Calculated properties

We ran HSE06 on Ca3Bi8MgSn4O24 (#146) (non-spin-polarized) and found that its crystal density is 7.53 g/cc. When YPdPb intermetallic (#189) is calculated with r²SCAN, the volume per atom is 22.7 Å3/atom. We ran r2SCAN+rVV10 on Y5Te7 (C2/m) and found that its total magnetic moment per atom is 0.00 μB per atom. When the (102) surface plane of barium cobalt oxide (Ba2CoO4) (#62) is calculated with r²SCAN, the surface formation energy is 0.72 J m⁻². We ran r2SCAN+rVV10 on VSe2I2 (#12) and found that its volume per atom is 29.4 Å3/atom. We ran r²SCAN on FeSi-type CrSi and found that its minimum site-exchange energy of two unlike atoms is 1.49 eV. We ran r²SCAN on the (10-11) surface of NiAs-type NiBi (P63/mmc) (no spin) and found that its electron work function is 4.34 eV. When Sr16Ge15NbO48 (#225) is calculated with r2SCANh, the formation energy per atom is -2.50 eV/atom. When La2ZnPdO6 (P21/c) is calculated with HSE06 with spin-orbit coupling where it matters, over all directions, the conduction-band effective mass is 1.13 m0. We ran r2SCAN with independent particles and HSE06's gap, at long wavelengths on alpha-BaZn2P2 (gap: HSE06, wavelength: 589, thickness: 500) and found that its n(0) (IPA) is 3.24 and its zero-frequency birefringence at the independent-particle level is 0.124. We ran r2SCAN+rVV10 on hcp Fe (#194) (non-spin-polarized) and found that its volume per atom is 9.8 Å3/atom. In experiments on Fe (Im-3m), the volume is 11.76 Å³/atom (298 K, diffraction). When Ca3Fe2Zr2SiO12 (#142) is calculated with r2SCAN+U, the bulk modulus B is 128 GPa.